## AuCu2GaS4 [Ama2]
GGA-PBEsol results
V/N: 19 Å^3/atom

## La3Al15Si5O37 [Cc]
HSE06 results
V/N: 10 Å^3/atom

## SrCuO2 [Cmcm], at 20 GPa
r²SCAN results
V/N: 12 Å^3/atom

## Cu<sub>3</sub>Sn [#194], ε<sub>biax</sub> = +2.4% in the (11-20) plane
OFR2 results
V/N: 14 Å^3/atom
experiment: unstrained Cu3Sn (Cmcm): volume = 14.29 Å³/atom (293 K, diffraction)